Pb4Sn2Ta2O13 (Imm2) by DFT (PBE) → electron effective mass m* 0.35 m₀
cubic RuSi2 (#225), in the unit cell of CoSi2 by AM05+SOC → D(E) averaged from about 0.2 eV below to about 0.2 eV above E_F 0.577 states/eV per atom, mean Fermi velocity ⟨v_F⟩ 6.543 10⁵ m/s
tetragonal In2KCP (#99), (110) in-plane biaxial strain of -0.75% by DFT (r2SCAN) → cell volume per atom 25.3 A^3/atom
tetragonal SnGeO2 (#99) by PW91 → computed E_g (direct) 1.867 eV
WS2, nanosheet, strained +1% along both in-plane axes by Stillinger-Weber (force field) → strain-induced change in total energy 2.709 meV atom⁻¹, mean in-plane stress (σ_xx + σ_yy)/2 (negative in compression) 1.498 N/m
orthorhombic RuCo3Si8 (#47) by GFN1-xTB (tight binding) → lowest q = 0 optical phonon frequency ν_opt (minus sign if imaginary) 77.06 1/cm
tetragonal BVO4 (#82), pressurized to 4 GPa by hybrid DFT (HSE06) → computed E_g (direct) 4.625 eV
Li3N (P6/mmm) by PET-OMat-S (machine-learned potential) → cell volume per atom 11.1 A^3/atom; vs experiment: volume = 11.36 Å³/atom (diffraction)
trigonal CoRu5 (#164) by DFT (r2SCAN) → D(E) averaged from about 0.4 eV below to about 0.4 eV above E_F 0.882 states/eV per atom, spin polarization near E_F -8.42 %, maximum site-projected spin moment 1.722 Bohr magnetons
tetragonal Al2PSb (#115), +3.6% shear deformation between [110] and [001] by PET-OMAD-S (machine-learned potential) (remark: without LO-TO splitting) → highest Γ-point phonon frequency 386 1/cm
wurtzite GaN (#186) by DFT (PBEsol) → cell volume per atom 11.4 A^3/atom; vs experiment: volume = 11.52 Å³/atom (diffraction)
orthorhombic Ni3Pt3Fe2 (#65) by EAM (force field) → G_VRH 49.07 GPa, isotropic Young's modulus in the Voigt–Reuss–Hill (VRH) scheme 135.7 GPa
HfZr2SiO8 (C2/m), -1% uniaxial strain along [100] by HSE06@PBE → computed E_g (direct) 4.471 eV
Re3Te2Se2Br, nanosheet, strained +1.5% along both in-plane axes by SevenNet-0+D3(BJ) (machine-learned potential) → strain-induced change in total energy 2.466 meV atom⁻¹, mean in-plane stress (σ_xx + σ_yy)/2 (negative in compression) 0.903 N/m
monoclinic YLi4SbO6 (#5) by DFT (PBEsol) → density ρ 4.522 g/cm³, average nearest-neighbor distance 2.043 Å, unit cell dimension a 5.353 Å, unit-cell parameter b 9.154 Å, unit cell dimension c 5.384 Å, conventional unit-cell parameter β 111.4 °
rhombohedral Ir2MnCa7O12 (#155) by PBE+U → maximum site-projected spin moment 4.550 Bohr magnetons
hexagonal Co3Ti3GeSi2 (#189) by DFT (PBE) → cell volume per atom 13.3 A^3/atom
monoclinic Mo4SSe7 (#6), (001) in-plane biaxial strain of -1.5% by PET-MAD-S 1.6+D3(BJ) (machine-learned potential) → cell volume per atom 19.9 A^3/atom
Ga4As3P (Cm), -3% biaxial strain in the (001) plane, other dimensions held by HSE06@PBE → computed band-gap energy 1.56 eV; vs experiment: Ga4As3P (alloy, F-43m): band gap = 1.72 eV (film, photoluminescence)
trigonal AlNbTiC (#164), uniaxial strain ε = +1.2% along [0001] by DFT (PBE) → D(E) averaged from about 0.2 eV below to about 0.2 eV above E_F 0.310 states/eV per atom, strain-induced change in total energy 1.519 meV atom⁻¹, uniaxial stress σ (positive in tension) 2.917 GPa
trigonal Al2AsP (#156) by DFT (PBEsol) → heat of formation -0.49 eV atom⁻¹
hexagonal MoSeTe (#187), (0001) in-plane biaxial strain of -2% by rev-vdW-DF2 (remark: doubtful: the gap is so narrow that the bands may be crossed or inverted) → computed E_g (direct) 0.283 eV
trigonal SnSiC2 (#156) by MACE-MPA-0 (machine-learned potential) → heat of formation 0.37 eV atom⁻¹
cubic Al2Ba (#227) by DFT (PBE) → cell volume per atom 25.9 A^3/atom